Calculated properties

| compound | space group | method | V/N [Å3/atom] | experiment |
|---|---|---|---|---|
| SrEuTi2O5 | P4/mmm | DFT-r2SCAN | 12.8 | - |
| Li3Ni2Cu3 | P-62m | DFT-r2SCAN | 12.5 | - |
| Sr2BiScO6 | R-3 | DFT-r2SCAN | 13.8 | - |
| RbOs2P2 | I4/mmm | r2SCAN+rVV10 | 20.9 | - |
| tetragonal AgO | - | DFT-r2SCAN | 13.4 | volume = 13.31 Å³/atom (diffraction) |
| LiBeGe | F-43m | DFT-PBEsol | 13.6 | - |
| Cs2Sn2O3 | C2/c | r2SCAN+rVV10 | 25.1 | Cs2Sn2O3 (Pnma): volume = 26.63 Å³/atom (diffraction) |
| In2AlAsTe3 | Pmm2 | DFT-HSE06 | 32.6 | - |